crystal & symmetry & case & expt. & functional & remark & result \\
\hline
4H-SnS2 & - & two-dimensional crystal, 4 layers & SnS2 (P-3m1): electron affinity 4.16 eV (single crystal, 300 K, slight surface contamination, possible band bending, XPS and IPES) & PBE+D3(BJ) & doubtful & electron affinity 5.34 eV \\
TiNbSi4 & Pmma, #51 & Si-site Ga (Ga_Si) (site 1 of 4), 6.25% Ga & - & PBEsol & doubtful: the average over energy may be far from the value at the Fermi level itself, and can even change the other way & density of states within about 0.4 eV of the Fermi level 0.335 states/eV per atom \\
InGaSSe & P3m1, #156 & - & - & PBE+D3(BJ) & - & lattice constant a 3.810 Å; lattice constant c 16.14 Å; density 4.839 g/cm³; mean distance to the nearest neighbour 2.508 Å; mean spacing of the layers 8.068 Å \\
Bi3SbTe6 & R3m, #160 & Bi-site Sn (Sn_Bi) (site 3 of 3), 11.1% Sn & - & r²SCAN+D3(BJ) & - & lattice constant a 4.348 Å; lattice constant c 62.63 Å; mean distance from the doped site to its 6 nearest neighbours 3.091 Å; change in volume per atom -0.654 % \\
SiGe & C2/c & - & - & PBE & doubtful: it includes the strain energy of another functional's geometry & energy of formation 0.02 eV per atom \\
CSi7 & P-4m2, #115 & Si-site Mg (Mg_Si) (site 2 of 4), 1 in 28 & - & r2SCAN & - & lattice constant a 3.628 Å; lattice constant c 10.68 Å; mean distance from the doped site to its 4 nearest neighbours 2.548 Å; change in volume per atom 1.212 % \\
Al3V3N8 & P-6, #174 & - & - & PBEsol & doubtful: the average over energy may be far from the value at the Fermi level itself, and can even change the other way & density of states within about 0.4 eV of the Fermi level 0.165 states/eV per atom \\
BiSbSTe2 & R3m, #160 & - & - & LDA & - & theoretical widest gap near the Fermi level 0.206 eV; theoretical gap between filled and empty levels 0.206 eV \\
Sb2SeTe2 & C2/m, #12 & - & - & PBEsol & - & energy of formation -0.15 eV per atom \\
ScAlN2 & P4/mmm, #123 & (110) surface plane, 10.7 Å film & - & r²SCAN+D3(BJ)-ATM & - & ionization potential 3.74 eV \\
BePdF6 & R-3 & (11-20) surface, 12.0 Å film & - & LDA & doubtful: it includes the strain energy of another functional's geometry & surface energy 0.83 J/m² \\
PdSeS & P21/c, #14 & (010) surface plane, 5.7 Å film & bulk PdSeS (alloy, Pbca): band gap 0.65 eV & vdW-DF2 & - & theoretical smallest direct gap 0.780 eV \\
quartz (SiO2) & P3221, #154 & (0001) surface plane, 10.9 Å film & SiO2 (amorphous): ionisation energy 9.4 eV & rSCAN & - & ionization potential 8.75 eV \\
ScGaB2N4 & C2, #5 & - & - & PET-OMat-S (machine-learned potential) & - & volume 8.7 Å³ per atom \\
TaW2 & Fmmm, #69 & - & - & PBEsol & - & density of states within about 0.2 eV of the Fermi level 0.441 states/eV per atom; mean Fermi velocity 7.967 10⁵ m/s \\
R8 Si & - & (10-11) surface plane, 5.8 Å film, hydrogen-capped & - & WC & - & ionization potential 4.70 eV \\
TiPtGe2 & Pmn21, #31 & (100) surface plane, 5.5 Å film & - & PBEsol & - & mean distance to the nearest neighbour 2.540 Å; distance between the film's outermost nuclei 4.225 Å; shortest distance between two atoms 2.449 Å \\
SnZnSi2O6 & C2/c & (001) surface, 7.7 Å film & - & r2SCAN & - & ionization potential 6.45 eV \\
InGaSe2 & Cm, #8 & two-dimensional crystal, 2 layers & - & vdW-DF2 & doubtful & ionization potential 5.75 eV \\
Ti3Rh5 & Pbam, #55 & Ti-site Hf (Hf_Ti) (12-fold site), 16.7% Hf & - & LDA & - & density of states within about 0.4 eV of the Fermi level 0.534 states/eV per atom \\
Mg2PtAg & P4/mmm, #123 & (110) surface plane, 6.6 Å film & - & PBEsol & - & work function 4.10 eV \\
KZnP & P63/mmc, #194 & neutral vacant Zn site (Va_Zn), under -1% of biaxial strain in the (0001) plane, 24-atom cell & - & PBE & - & theoretical widest gap near the Fermi level 0.629 eV; theoretical gap between filled and empty levels 0.000 eV \\
TaMnGe4 & C2/m & (100) surface, 4.1 Å film & - & LDA & - & surface energy 1.38 J/m² \\
Cu4SeSO10 & Cm & - & - & LDA & doubtful: it includes the strain energy of another functional's geometry & energy of mixing from Cu2SO5 and Cu2SeO5 in the C2/m structure 3.476 meV/atom \\
GeSn2N4 & Pm & S substituting for N (site 8 of 8), 1 in 16 & - & LDA & doubtful: it includes the strain energy of another functional's geometry & substitution energy 1.25 eV \\
Y2O3 & R-3c, #167 & (0001) surface plane, 5.1 Å film & bulk Y2O3 (Ia-3): band gap 5.6 eV (approximate value) & LDA & - & theoretical band gap 2.61 eV \\
3R-MoSe2 & R3m & sheet, 1 layer & - & LDA & - & ionization potential 5.56 eV \\
luzonite-type InGa3P4 & P-43m, #215 & - & - & GFN1-xTB (tight binding) & - & volume 23.1 Å³ per atom \\
Cu2NiSn & P21/m, #11 & - & - & PBEsol & - & shortest distance between two atoms 2.534 Å \\
InGaS3 & C2/m, #12 & - & - & PET-MAD-S 1.6 (machine-learned potential) & - & volume 21.9 Å³ per atom \\
InGaNAs & P3m1, #156 & (11-20) surface plane, 7.6 Å film & - & r2SCAN & doubtful: it includes the strain energy of another functional's geometry & surface energy 0.57 J/m² \\
rutile WO2 & P42/mnm, #136 & (001) surface plane, 6.7 Å film & - & PBEsol & - & mean distance to the nearest neighbour 1.924 Å; distance between the film's outermost nuclei 5.151 Å; shortest distance between two atoms 1.895 Å \\